First-principles data

Q: What does PBEsol give for the (010) Al5Cu2Co2Ir surface in C2/m, No. 12 (4.0 Å film)?
A: The work function Φ is 4.49 eV.

Task: estimate the PET-OMat-S (machine-learned potential) result for FePd2Cu in I4/mmm.
Answer: softest optical mode frequency at q = 0 (negative if unstable) 132.4 cm⁻¹

Task: estimate the PET-OMat-S+D3(BJ) (machine-learned potential) result for the (010) ordered Mg0.5Zn0.5O surface in Pmc2_1, No. 26 (11.2 Å film).
Answer: surface formation energy 1.53 J/m2

Q: What does PBEsol give for AuAg2In in I4/mmm?
A: The V/N is 17.8 Å^3/atom.

Q: What does r2SCAN give for gold substituting for silver (AuAg) (next to 5 Ag and 7 Pt) in Ag5Pt7 in P2/m, No. 10 (1 in 10)?
A: The density of states within about 0.4 eV of the Fermi energy is 0.790 states/eV per atom.

Q: What does PBEsol give for the (100) Ga2In3PSb4 surface in Imm2, No. 44 (8.8 Å film)?
A: The surface formation energy is 0.43 J/m2.

Task: estimate the HSE03 result for rubidium copper trifluoride in I4/mcm, No. 140.
Answer: calculated energy band gap 0.00 eV

When Ta2O5 (Amm2) is measured, the band gap is 4.0 eV (powder, diffuse reflectance).
Task: estimate the HSE12s result for tantalum(V) oxide in Pmmn, No. 59.
Answer: calculated maximum bandgap in the neighbourhood of the Fermi energy 3.985 eV and calculated energy of the lowest unoccupied state relative to the highest occupied state 3.985 eV

Task: estimate the DD-r²SCANH result for ordered Cs1.5Rb0.5S in P-4m2, No. 115.
Answer: calculated maximum bandgap in the neighbourhood of the Fermi energy 3.971 eV and calculated energy of the lowest unoccupied state relative to the highest occupied state 3.971 eV

Q: What does r2SCAN give for the (11-20) Ti4SiC2S surface in P-6m2, No. 187 (6.2 Å film)?
A: The density of states within about 0.2 eV of the Fermi energy is 0.650 states/eV per atom.

Q: What does PBEsol give for gold substituting for iron (AuFe) in PtFe3Hf2 in P6_3/mmc, No. 194 (1 in 18) (remark: doubtful)?
A: The a is 4.899 Å, the unit-cell parameter c is 8.360 Å, the mean dopant–neighbour distance over the 12 closest atoms is 2.772 Å and the change in average atomic volume is 1.581 %.

In the lab, LaYbO3 (Pna21) shows a volume of 14.65 Å³/atom (diffraction).
Task: estimate the r2SCAN result for LaYbO3 in Pnma.
Answer: V/N 14.8 Å^3/atom

Q: What does HISS give for the (010) AgScF4 surface in P2_1/c, No. 14 (7.8 Å film) (remark: doubtful: it includes the strain energy of another functional's geometry)?
A: The surface formation energy is 0.54 J/m2.

Task: estimate the optPBE-vdW result for the (0001) scandium sesquitelluride surface in R-3c, No. 167 (13.2 Å film) (remark: doubtful: it includes the strain energy of another functional's geometry).
Answer: surface formation energy 0.13 J/m2

Q: What does r²SCAN+D3(BJ) give for a neutral sulfur monovacancy (VS) (next to 2 Hf and 1 Ti) in ordered Hf0.5Ti0.5S2 in P2_1/m, No. 11 (36-atom cell)?
A: The average outward displacement of the defect's nearest neighbors is 0.321 Å and the maximum host-atom displacement is 0.361 Å.

Task: estimate the r2SCAN result for strontium substituting for calcium (SrCa) in BiPd3Ca2 in R-3m, No. 166 (6.25% Sr).
Answer: a 5.696 Å, unit-cell parameter c 13.60 Å, mean dopant–neighbour distance over the 16 closest atoms 3.384 Å and change in average atomic volume 0.517 %